Simulation summary

In experiments on NdN (Fm-3m), a = 5.15 Å (NaCl type). With vdW-DF2, we obtain for rock-salt NdN a cell parameter a of 5.265 Å.
Calculations on LiBa4Ga5Se12 (space group P-42_1c, no. 114) (on the r2SCAN+rVV10 structure) with DD-r2SCANH with spin-orbit coupling yield a computed lowest direct bandgap of 3.35 eV.
With r2SCAN+D3, we obtain for CrAs (space group Pnma, no. 62) an elastic constant C33 of 154 GPa, an elastic constant C44 of 106 GPa and an elastic constant C66 of 56.9 GPa.
With PBE0, we obtain for C15 YFe2 a cell volume per atom of 17.8 A^3/atom.
Experiment gives CsNO3 (P31) a = 10.902, c = 7.74 Å (diffraction). With BLYP, we obtain for CsNO3 (space group P31) a cell parameter a of 11.413 Å and a c-axis length of 8.066 Å.
In the lab, Na2Mg(CO3)2 (R-3) shows a bulk modulus of 68.6 GPa (single crystal, synchrotron single-crystal XRD in a diamond-anvil cell). With PBE+D3, we obtain for Na2Mg(CO3)2 (space group R-3) a bulk modulus B of 71 GPa.
Measurements on ScPO4 (I41/amd) find a volume of 10.50 Å³/atom (diffraction). Calculations on zircon-type ScPO4 (space group I4_1/amd, no. 141) with vdW-DF2 yield a cell volume per atom of 11.1 A^3/atom.
With LC-ωPBE, we obtain for Ba2ZnWO6 (space group Fm-3m) (on the r2SCAN structure) a computed VBM–CBM gap of 9.80 eV.